Calculated properties

According to r²SCAN, Sc₃PdN [I4/mcm, no. 140] (in the Sc₃PdO lattice) has an average nearest-neighbor distance of 2.319 Å and an average N-site bond length (6 nearest neighbors) of 2.207 Å.

At the optB88-vdW level, SrZnB₂O₅ [C2, no. 5] shows a cell volume per atom of 11.8 A^3/atom.

At the PET-OMat-S (machine-learned potential) level, dicalcium germanide [Fm3̄m, no. 225] ((001) in-plane biaxial strain of -1.5%) shows a cell volume per atom of 30.5 A^3/atom. Experimentally, unstrained Ca2Ge (P63mc) has a volume of 31.39 Å³/atom (diffraction).

According to HSE, Zr₄AuSnC₂ [P6̄m2, no. 187] (remark: doubtful: it includes the strain energy of another functional's geometry) has an E_form of -0.84 eV atom⁻¹.

At the HSE level, HfZnBi [I4/mmm, no. 139] shows a lowest q = 0 optical phonon frequency ν_opt (minus sign if imaginary) of 62.16 cm^-1.

At the HSE06+BSE level, Sr₂TlTaO₆ [C2/m, no. 12] shows a n(589 nm) with excitonic effects of 2.290.

At the r2SCAN+D4 level, BiSb3Te4Br4 [Cm] (remark: doubtful: it includes the strain energy of another functional's geometry) shows a SbTeBr–BiTeBr mixing energy (P21/m endmembers as reference) of -0.914 meV atom⁻¹.

According to GGA-PBEsol, cubic Laves phase LaRu₂ has a cell volume per atom of 18.3 A^3/atom. Experimentally, it has a volume of 19.49 Å³/atom (diffraction).

At the r²SCAN level, RbK₂Cu₃Cl₆ [C2/m, no. 12] shows a ρ of 2.126 g/cm3, an average nearest-neighbor distance of 2.365 Å, an a-axis lattice constant of 8.449 Å, a unit-cell parameter b of 14.64 Å, a unit-cell edge length c of 7.697 Å and a ∠(a, c) of the conventional cell of 111.5 degrees.

According to GGA-PBEsol, BaCdSn [P6₃/mmc, no. 194] (remark: without LO-TO splitting) has a highest optical phonon frequency at Γ of 154 cm^-1.

At the HSE level, ceria (cerium dioxide) ((111) in-plane biaxial strain of +0.5%) shows a calculated min. direct gap of 3.741 eV, an energy difference ΔE with respect to the unstrained lattice of 0.444 meV atom⁻¹ and an average in-plane stress (tensile positive) of 1.229 GPa. In the lab, unstrained CeO2 (fluorite, Fm-3m) shows a smallest direct gap of 3.37 eV (powder, diffuse reflectance).

According to DFT-LDA, TeAsCl [P6₃mc, no. 186] (remark: without LO-TO splitting) has a highest optical phonon frequency at Γ of 263 cm^-1.

According to Stillinger-Weber (force field), cubic mercury telluride [F4̄3m, no. 216] (+3% [111] uniaxial strain) has a cell volume per atom of 34.1 A^3/atom. Experiment gives unstrained HgTe (F-43m) a volume of 34.01 Å³/atom (diffraction).

At the GGA-PBEsol level, calcium zirconate [R3c, no. 161] shows a Debye temperature from elastic constants of 573.8 K.

According to PBEsol+DMFT, Rh₆ZnGaSn₄ [P6/mmm, no. 191] has a largest persistent d-electron local moment in the paramagnet of 0.091 μ_B, a max. d-shell μ_inst of 1.169 μ_B and a mass enhancement m*/m of 1.136.

At the GGA-PBEsol level, Hf₂Co [P3̄m1, no. 164] shows an E_form of -0.04 eV atom⁻¹.

At the OFR2 level, Sc₄AsSb₂Bi [P2/m, no. 10] ((001) in-plane biaxial strain of -2.4%) shows a D(E) averaged from about 0.2 eV below to about 0.2 eV above EF of 0.171 states/eV per atom.

At the GGA-PBEsol level, Ra₃SrCa₂Se₃Te₃ [Cm, no. 8] shows an ε∞ (isotropic average) of 6.115 and a polarization-averaged long-wavelength refractive index of 2.473.

At the PET-OMat-S (machine-learned potential) level, Cd₅ZnTeS₃Se₂ [Cm, no. 8] shows a transverse wave speed cT in a polycrystalline solid of 1.756 km s⁻¹ and a Debye temperature from elastic constants of 194.0 K.

At the PET-OMAD-S (machine-learned potential) level, MgAuSb [F4̄3m, no. 216] shows a bulk modulus B0 of 70 GPa.

At the GGA-PBEsol level, Ba₃CoO₆ [C2/m, no. 12] shows a cell volume per atom of 15.4 A^3/atom.

According to SCAN+rVV10, La2AgCd3 [P-6m2] has an E_form of -0.42 eV atom⁻¹.

According to HSE, ordered Ba₀.₇₅Sr₀.₂₅ [P6̄m2, no. 187] has a D(E) averaged from about 0.2 eV below to about 0.2 eV above EF of 1.242 states/eV per atom.

According to MACE-MPA-0 (machine-learned potential), Ag₂PbSe₂O₈ [R3̄m, no. 166] has a cell volume per atom of 14.7 A^3/atom.